DFT results

Task: estimate the r2SCAN+rVV10 result for RhOCl2 in Immm (remark: the magnetic order is undecided).
Answer: largest atom-resolved magnetic moment 0.51 μB, net magnetization 0.00 T, abs((N_↑ − N_↓)/(N_↑ + N_↓)) at E_F 0.0 % and energy advantage of parallel spin alignment over the best alternative arrangement -0.8 meV per magnetic atom

Q: What does r2SCAN give for KNi2SbTe2 in P6_3/mmc?
A: The atomic volume is 23.6 Å³/atom.

Q: What does r2SCAN give for BaAcSbO4 in I4mm?
A: The ΔH_f is -2.59 eV per atom.

Q: What does PBE give for neodymium samarium lutetium oxide (NdSmLu2O6) in P2_1/m?
A: The density is 8.53 g/cm3.

Q: What does HSE06 give for lutetium gold telluride (LuAuTe2) in P3m1?
A: The calculated E_g (direct) is 1.40 eV.

Q: What does GW (G₀W₀@r2SCAN) give for rubidium lithium yttrium fluoride (Rb2LiYF6) in Fm-3m (start: r²SCAN)?
A: The calculated bandgap is 11.52 eV.

Q: What does r2SCANh give for lutetium bismuth oxide (LuBiO3) in P4/nmm?
A: The magnetic moment per atom is 0.00 μB per atom.

Q: What does PBE give for bismuth palladium oxide (BiPd3O4) in Fm-3m?
A: The atomic volume is 14.6 Å³/atom.

Task: estimate the r2SCAN result for Th(SO4)(SeO4) in I-4m2.
Answer: ΔH_f -1.89 eV per atom

Task: estimate the PBE result for SrHg3 in P63/mmc.
Answer: atomic volume 28.3 Å³/atom

Task: estimate the r2SCAN+rVV10 result for Rb2Tl8S5 in C2/m.
Answer: K_0 17 GPa

Q: What does r2SCAN give for lithium palladium lead silicide (Li4Pd2PbSi) in P-4m2?
A: The shear elastic modulus is 31 GPa and the elastic modulus (E) is 80 GPa.

Task: estimate the r2SCAN+rVV10, at 300 K with vibrations result for Ag2Te in P212121.
Answer: r2SCAN volume at room temperature including vibrational effects 23.11 Å³/atom
Experimentally, Ag2Te (P21/c) has a volume of 22.58 Å³/atom (295 K, diffraction).

Task: estimate the r2SCAN result for strontium rhodium phosphide (SrRh2P2) in I4/mmm.
Answer: K_0 94 GPa

Task: estimate the PBE result for sodium titanium oxide (Na4TiO4) in P-1.
Answer: ΔH_f -2.12 eV per atom

Q: What does PBE give for alpha-CeAl3 in P6_3/mmc?
A: The K_0 is 68 GPa.
Experiment gives CeAl3 (P63/mmc) a bulk modulus of 46 GPa.

Q: What does r2SCAN+U give for lanthanum yttrium manganese oxide (LaYMn2O6) in Pmc2_1?
A: The density is 6.04 g/cm3 and the E_compound − E_competing phases is 17 meV atom⁻¹.

Q: What does a learned potential, which relaxed it where DFT didn't give for NaWO2N in P4mm?
A: The V (MLIP-relaxed) is 12.36 Å³/atom, the E_form (relaxed and evaluated with an ML potential) is -1.595 eV per atom and the energy above hull after MLIP-only relaxation is 116 meV atom⁻¹.

Q: What does r2SCAN+rVV10 give for barium lead fluoride (BaPbF4) in P4/nmm?
A: The atomic volume is 17.0 Å³/atom.

Task: estimate the PBE result for sodium lithium telluride (NaLiTe) in P6_3/mmc.
Answer: density 3.46 g/cm3, E_compound − E_competing phases 44 meV atom⁻¹ and cohesive energy 2.66 eV per atom

Task: estimate the r2SCAN+U result for Lu2Cr3O12 in R32.
Answer: atomic volume 18.8 Å³/atom

Q: What does r2SCAN+U give for iron fluoride (FeF3) in P6_322?
A: The calculated bandgap is 3.97 eV.

Q: What does r2SCAN+rVV10 give for RhTeCl in P3m1?
A: The density is 6.31 g/cm3, the E_compound − E_competing phases is -35 meV atom⁻¹ and the cohesive energy is 3.91 eV per atom.

Q: What does r2SCAN give for Yb2Ga intermetallic in Pnma?
A: The K_0 is 38 GPa.